Computed values

With GW (G0W0@PBEsol), we obtain for Ruddlesden-Popper Sr2TiO4 in I4/mmm a theoretical direct band gap of 4.134 eV.

With revPBE, we obtain for MgZnSn2O6 in R3 a theoretical direct band gap of 2.039 eV.

Calculations on Cs2AgInCl6 double perovskite (uniaxially strained by -2% along [111]) with LDA yield a theoretical direct band gap of 0.637 eV.

Calculations on trigonal Cs4RhAgC4 in P-3m1 with HSE06@PBE yield a theoretical direct band gap of 1.765 eV.

With HSE06, we obtain for trigonal InAlN2 in P3m1 (uniaxially strained by +1.5% along [0001]) a theoretical direct band gap of 1.608 eV. In experiments on Al0.5In0.5N (alloy, wurtzite, P63mc), the optical gap is 2.56 eV (film, sputtered on sapphire, degenerate n-type 10^20-10^21 cm-3, Burstein-Moss shifted).

Calculations on monoclinic SnGeO3 in C2/m (+1.5% (001) biaxial strain, out-of-plane dimension fixed) with PBE0@PBE yield a theoretical direct band gap of 2.435 eV.

With HSE06@PBE, we obtain for W3MoO12 in Cm (-1.2% uniaxial strain along [100]) a theoretical direct band gap of 2.694 eV.

With PBEsol, we obtain for tetragonal KMgP in P4/nmm (biaxially strained by -1.5% in the (110) plane) a theoretical direct band gap of 1.906 eV.

Calculations on a sheet of SnAs2Se4 (on the lattice of SnSc2Se4) with HSE06 yield a theoretical direct band gap of 0.484 eV.

With HSE06@PBE, we obtain for orthorhombic SrH2 (-3.6% (001) biaxial strain, out-of-plane dimension fixed) a theoretical direct band gap of 4.981 eV.

Calculations on orthorhombic Sc2YN3 in Immm with HSE06 yield a theoretical direct band gap of 1.621 eV.

With HSE06@PBE, we obtain for smithsonite (ZnCO3) in R-3c a theoretical direct band gap of 6.875 eV.

With HSE06@PBE, we obtain for orthorhombic Zn4Te2SSe in Amm2 (2 GPa) a theoretical direct band gap of 1.853 eV.

With HSE06@PBE, we obtain for monoclinic K3TaNb2O9 in Cm (biaxially strained by +2% in the (100) plane) a theoretical direct band gap of 4.558 eV.

Calculations on orthorhombic K2Au2Zr2PN3 in Fmm2 with HSE06@PBE yield a theoretical direct band gap of 0.953 eV.

With PBE0, we obtain for rutile GeO2 a theoretical direct band gap of 4.335 eV. In the lab, it shows a band gap of 4.68 eV (rutile).

With HSE06@PBE, we obtain for lithium niobite (LiNbO2) (3 GPa) a theoretical direct band gap of 2.433 eV.

With PBEsol, we obtain for trigonal CaMg2As2 in P-3m1 (biaxially strained by +0.8% in the (0001) plane) a theoretical direct band gap of 1.475 eV.

Calculations on orthorhombic Cu3TaAs2I2 in Cmm2 (6 GPa) with r²SCAN0 yield a theoretical direct band gap of 2.046 eV.

With r²SCAN, we obtain for CsSnClIBr in P4/mmm (-1.2% uniaxial strain along [100]) a theoretical direct band gap of 0.312 eV.

Calculations on Cs2AgSbCl6 double perovskite (biaxially strained by -1% in the (110) plane) with HSE06@PBE yield a theoretical direct band gap of 3.284 eV.

With HSE06@PBE, we obtain for t-HfO2 (2.5 GPa) a theoretical direct band gap of 6.553 eV. Experiment gives HfO2 (monoclinic, P21/c) at ambient pressure a smallest direct gap of 5.61 eV (powder, 300 K, diffuse reflectance).

Calculations on In6TeSSe4 in Cm with PBE+D3(BJ) yield a theoretical direct band gap of 0.758 eV.

With LDA, we obtain for trigonal Mg8S4Se3Te in P3m1 (+2.25% (0001) biaxial strain, out-of-plane dimension fixed) a theoretical direct band gap of 0.929 eV.

With PBE, we obtain for monoclinic YTaO4 in C2/m a theoretical direct band gap of 4.345 eV. When YTaO4 (C2/c) is measured, the optical gap is 5.0 eV (single crystal, absorption edge from Tauc plots of polarized transmittance).

With PBE0, we obtain for B3 AgBr a theoretical direct band gap of 2.655 eV. Experimentally, AgBr (phase not stated) has a smallest direct gap of 4.44 eV (4.2 K, exciton peak plus binding energy, optical absorption).

With LDA, we obtain for rhombohedral Y2ScInN4 in R3m a theoretical direct band gap of 1.383 eV.

With HSE06@PBE, we obtain for rhombohedral Ge3Si3N8 in R3 (+1% uniaxial deformation along [0001], cell otherwise fixed) a theoretical direct band gap of 4.309 eV.

Calculations on hexagonal InS in P6_3/mmc with HSEsol yield a theoretical direct band gap of 1.534 eV. Experimentally, InS (Pnnm) has a smallest direct gap of 2.44 eV (single crystal, 300 K, optical measurements).

With HSE06@PBE, we obtain for MoSSe in P-6m2 a theoretical direct band gap of 1.351 eV.

Calculations on InGa2Al2P5 in R3m (+1.5% biaxial strain in the (11-20) plane) with PBE yield a theoretical direct band gap of 0.861 eV.

Calculations on Sn3Ge2SiN8 in Pm (+2% biaxial strain in the (001) plane) with r²SCAN yield a theoretical direct band gap of 1.348 eV.